First-principles data

SOGGA11-X predicts that trigonal Cs<sub>2</sub>PdTeO<sub>6</sub> (P-3m1, no. 164) has a calculated largest energy gap near the Fermi level of 5.833 eV and a calculated E<sub>gap</sub> (HOMO-LUMO) of 5.833 eV. LDA predicts that a V<sub>S</sub><sup>0</sup> center in spinel mercury indium sulfide (simulation box of 28 atoms) has a calculated largest energy gap near the Fermi level of 0.566 eV and a calculated E<sub>gap</sub> (HOMO-LUMO) of 0.566 eV. In the lab, undoped HgIn2S4 (Fd-3m) shows a band gap of 1.64 eV (300 K, optical transmission).